Simulation summary

* RbSO2F (space group P21/m, #11), (001) face, 6.8 Å slab: r²SCAN+rVV10 computed E$_{g}$ (direct) 4.896 eV
* GeBi$_{2}$S$_{2}$Te$_{2}$ (space group R3m): r²SCAN+rVV10 (remark: doubtful: the gap is so narrow that the bands may be crossed or inverted) computed E$_{g}$ (direct) 0.121 eV
* Mg$_{2}$HgZn$_{2}$Te$_{5}$ (space group R3m), (11$\bar{2}$0)-oriented surface, slab thickness = 6.8 Å: RPBE computed E$_{g}$ (direct) 1.877 eV
* Cs$_{2}$O (space group R$\bar{3}$m), (11$\bar{2}$0)-oriented surface, slab thickness = 10.7 Å: PBE0@PBE computed E$_{g}$ (direct) 2.555 eV [experimental value: bulk Cs2O (R-3m): smallest direct gap = 2.2 eV (powder, 4.2 K, optical absorption)]
* pyrite-type ZnSe2 (space group Pa-3), (110) surface, 9.0 Å film: GGA-PBE computed E$_{g}$ (direct) 0.933 eV
* SnHfO$_{3}$ (space group R$\bar{3}$): GLLB-SC computed E$_{g}$ (direct) 4.790 eV
* NaC (space group I4$_{1}$/acd): PBE0@PBE computed E$_{g}$ (direct) 5.487 eV
* Si$_{5}$C$_{3}$Ge$_{2}$ (space group C2), (1 0 0)-oriented surface, slab thickness = 15.3 Å: HSE (remark: doubtful: the cells may differ in a second way, such as a distortion that only some of them made, so their differences needn't come from the stated change) computed E$_{g}$ (direct) 0.942 eV
* GaAs: PBE0@PBE computed E$_{g}$ (direct) 1.525 eV [experimental value: band gap = 1.43 eV (sphalerite, at Γ)]
* zinc-blende GaN (space group F$\bar{4}$3m), (1 1 0)-oriented surface, slab thickness = 11.1 Å: PBE+D3(BJ) computed E$_{g}$ (direct) 1.633 eV [experimental value: bulk GaN (zincblende, F-43m): band gap = 3.3 eV (0 K, direct)]
* α-PbO2-type GeO$_{2}$ (space group Pbcn): HSE06@PBE computed E$_{g}$ (direct) 3.638 eV [experimental value: GeO2 (rutile, P42/mnm): band gap = 4.68 eV]
* HfSn3S8 (space group C2/m), sheet, 1 layer: PBE+D3(BJ) computed E$_{g}$ (direct) 1.313 eV
* Al4PAs3 (space group Cm): LDA computed E$_{g}$ (direct) 1.663 eV
* Ge5Si (space group P3m1), (11-20) surface, 4.0 Å film, hydrogen-capped: HSE computed E$_{g}$ (direct) 2.800 eV
* HfZrO4 (space group I-4m2), (100) surface, 4.0 Å film: GGA-PBE computed E$_{g}$ (direct) 4.816 eV
* MoSTe (space group P$\bar{3}$m1), 2D form, layer number N = 1: HSE06@PBE computed E$_{g}$ (direct) 2.099 eV
* SnSiO$_{4}$ (space group I4$_{1}$/amd): revPBE+D3(BJ) computed E$_{g}$ (direct) 1.798 eV
* GaAl2PAs2 (space group I-4m2), (100) surface, 4.0 Å film: HSE06@PBE computed E$_{g}$ (direct) 2.714 eV
* ZnSnPAs (space group R3m), (11$\bar{2}$0)-oriented surface, slab thickness = 8.3 Å: GGA-PBE computed E$_{g}$ (direct) 0.416 eV
* GeSSe (space group P3m1), 2D form, thickness of 2 layers: HSE03 computed E$_{g}$ (direct) 1.003 eV
* WMoTe4 (space group Pmma), sheet, 1 layer: PBE0@PBE computed E$_{g}$ (direct) 2.257 eV
* MgZnO2 (space group P4/mmm), (110) surface, 8.6 Å film: r²SCAN computed E$_{g}$ (direct) 3.109 eV [experimental value: MgZnO2 (alloy, P63mc): band gap = 4.5 eV (film)]
* PbHgS$_{2}$ (space group R3m), (11$\bar{2}$0)-oriented surface, slab thickness = 6.1 Å: GGA-PBEsol computed E$_{g}$ (direct) 1.435 eV
* Ga2TeSe (space group P63mc), sheet, 1 layer: r²SCAN+D3(BJ) computed E$_{g}$ (direct) 1.724 eV [experimental value: GaTe0.5Se0.5 (alloy, monoclinic, C2/m): band gap = 1.8 eV (nanostructure, photoluminescence)]
* HgZnTe$_{2}$ (space group R3m), (11$\bar{2}$0)-oriented surface, slab thickness = 8.9 Å: r²SCAN computed E$_{g}$ (direct) 1.423 eV
* LiGe$_{2}$N$_{3}$ (space group Cmc2$_{1}$): HSE06+D3(BJ) computed E$_{g}$ (direct) 4.418 eV [experimental value: band gap = 4.16 eV]
* 3C-SiC (space group F$\bar{4}$3m), (1 1 0)-oriented surface, 6.2 Å layer with hydrogen surface passivation: HSE computed E$_{g}$ (direct) 3.448 eV [experimental value: bulk SiC (cubic, F-43m): smallest direct gap = 6.0 eV (300 K)]
* SnGeO$_{4}$ (space group Pmn2$_{1}$), (1 0 0)-oriented surface, slab thickness = 4.6 Å: HSE06@PBE computed E$_{g}$ (direct) 1.495 eV
* GaAlTe$_{2}$ (space group P3m1), 2D form, layer number N = 1: HSE06@PBE computed E$_{g}$ (direct) 2.939 eV
* PbMgSe$_{2}$ (space group R$\bar{3}$m): GGA-PBEsol computed E$_{g}$ (direct) 0.819 eV
* GaBP$_{2}$ (space group P3m1), (11$\bar{2}$0)-oriented surface, slab thickness = 5.2 Å: HSE06@PBE computed E$_{g}$ (direct) 1.069 eV
* BiSbSeTe2 (space group Cm), (010) surface, 4.2 Å film: HSE06@PBE computed E$_{g}$ (direct) 1.786 eV